First-principles data

Crystal	Space group	Functional	Calculated band-gap energy [eV]	experiment
YZr5O12	P1	hybrid DFT (HSE06)	2.2	-
MnAgZn₂	Fm3̄m, #225	DFT (r2SCAN)	0.0	-
Ag₃AuTe₂	Ibam, #72	hybrid DFT (HSE06)	0.0	Ag3AuTe2 (cubic petzite, I4132): band gap 0.58 eV (powder, 300 K, UV-Vis-NIR diffuse reflectance)
MnTi₂GeO₆	R3, #146	hybrid DFT (HSE06)	2.3	-